Within r2SCAN, δ-AuSn (P63/mmc) is found to have an rms Fermi velocity of 12.14 10⁵ m/s, an a-axis plasma energy ħω_p of 7.65 eV, an intraband plasma frequency for b-axis polarisation of 7.65 eV and a plasma frequency along the c axis of 6.72 eV. As measured, Gd3Ga5O12 (Ia-3d) has a highest zone-centre phonon of 740.4 cm⁻¹ (295 K, Raman). Within r2SCAN, GGG (Gd3Ga5O12) (remark: without LO-TO splitting) is found to have a maximum zone-center phonon frequency (no LO-TO splitting) of 734 cm⁻¹. Within G0W0 for the filled bands (from r2SCAN, with r2SCAN's spin-orbit coupling), Ag1 In2 Sb1 Te2 (I-4m2) is found to have an upper VB width W_v (G0W0) of 6.43 eV. wurtz-stannite Cu2MgSiS4 (bands: hse06, direction: fastest, kelvin: 300, field: 100, length: 50, height: 0.4) was studied in ensemble Monte Carlo (on r2SCAN's valleys corrected by HSE06, with an input set by hand) (remark: with an input chosen by hand), where its mean electron velocity over the first 50 nm of travel (E = 100 kV/cm) equals 1.85 10⁷ cm/s and its MC-simulated electron mobility μ_n along the applied field equals 510 cm2/V·s. O4 Sn1 V1 (I41md) (temperature: 300) was studied in Boltzmann equation in r2SCAN+U, where its average frequency-normalised phonon broadening at 300 K at the r2SCAN+U level equals 4.2 % and its off-diagonal share of the phonon thermal conductivity at 300 K (Hubbard-corrected r2SCAN) equals 15.58 %. Within r2SCAN, the (11-2) surface of BaPt2SnBi (P21/m) is found to have a vacuum work function of 3.70 eV. O9 Ti4 Tl2 (C2/m) (gap: HSE06, wavelength: 589, thickness: 500) was studied in r2SCAN with independent particles and HSE06's gap, at 589 nm, where its refractive index at 589 nm (for photon energies below the direct gap) equals 2.33 and its Δn at 589 nm (for hν < direct E_g) equals 0.109. Al1 Si1 W1 (P3212) was studied in the Boltzmann equation for a metal (r2SCAN, scaled by Ziman's formula, with PBEsol's spin-orbit correction), where its phonon-limited resistivity at 77 K from the Ziman formula (r2SCAN, including any spin-orbit correction) equals 6.87 μΩ-cm.